First-principles data

Calculations on a neutral C vacancy (next to 3 Mo and 3 Ti) in Ti2ZrMoC4 (R3m) (32-atom cell) with BLYP (remark: doubtful: the average over energy may be far from the value at the Fermi level itself, and can even change the other way) yield a DOS near E_F (about ±0.4 eV) of 0.301 states/eV per atom.

Calculations on FeCo2Ga (Fm-3m) with AM05 yield a DOS near E_F (about ±0.4 eV) of 0.548 states/eV per atom, an electron spin polarization in an energy window around E_F of -19.97 % and a highest spin moment of any atom of 2.725 Bohr magnetons.

Calculations on the C1 Nb1 Ta3(110) surface (C2/m) (12.5 Å slab) with DFT (PBEsol) yield an electron work function of 3.63 eV.

Calculations on C2 Ge5 Sn3 (Imm2) with DFT (PBEsol) yield a min. optical phonon freq. at Γ (imag. as negative) of 38.20 1/cm.

With LAK, we obtain for S4 Si3 Sn1 Te4 (P1) a threshold energy for strong absorption (10 per micrometer) of 2.676 eV, an optical reflectance for 589 nm light of 25.35 %, a refractive index n (λ = 589 nm) of 3.008, an imaginary part of the refractive index at 589 nm of 0.234, a refractive index n (λ = 193 nm) of 2.146 and an imaginary part of the refractive index at 193 nm of 1.772.

With DFT (PBEsol), we obtain for Cs3GaF6 (R-3) a volume per atom of 20.4 Å³ per atom. Experiment gives Cs3GaF6 (Fm-3m) a volume of 21.08 Å³/atom (diffraction).

With HSE06 hybrid DFT, we obtain for Bi_As in wurtzite GaAs (substitution level 1/24) a calculated maximum gap around the Fermi energy of 1.164 eV and a calculated highest occupied to lowest unoccupied eigenvalue gap of 1.164 eV. As measured, undoped GaAs (phase not stated) has a band gap of 1.5 eV (onset of fitted square-root DOS curve after zero-loss subtraction, EELS).

With HISS, we obtain for A15 Ta₃Sn a DOS near E_F (about ±0.4 eV) of 0.710 states/eV per atom.

With r2SCAN+SOC, we obtain for the Cu4 Ru1 Y5(101) surface (P4/mmm) (10.0 Å slab) (remark: doubtful) a DOS near E_F (about ±0.2 eV) of 0.735 states/eV per atom.

With GAM, we obtain for Ge_O (site 1 of 2) in O3 Sr1 Zr1 (Pnma) (substitution level 1/24) a total spin moment per cell of 2.001 Bohr magnetons and a highest spin moment of any atom of 0.654 Bohr magnetons.

With PET-MAD-S 1.6 (machine-learned potential), we obtain for Ga_Zr× (site 1 of 2) in Al1 Ga1 Zr6 (P6̄m2) (48-atom supercell, elemental reference states) an E_f of -0.36 eV.

Calculations on N_Se (6-fold site) in Se4 Ti3 (P6₃/m) (12.5% N doping) with HSE06 hybrid DFT yield a DOS near E_F (about ±0.4 eV) of 0.404 states/eV per atom.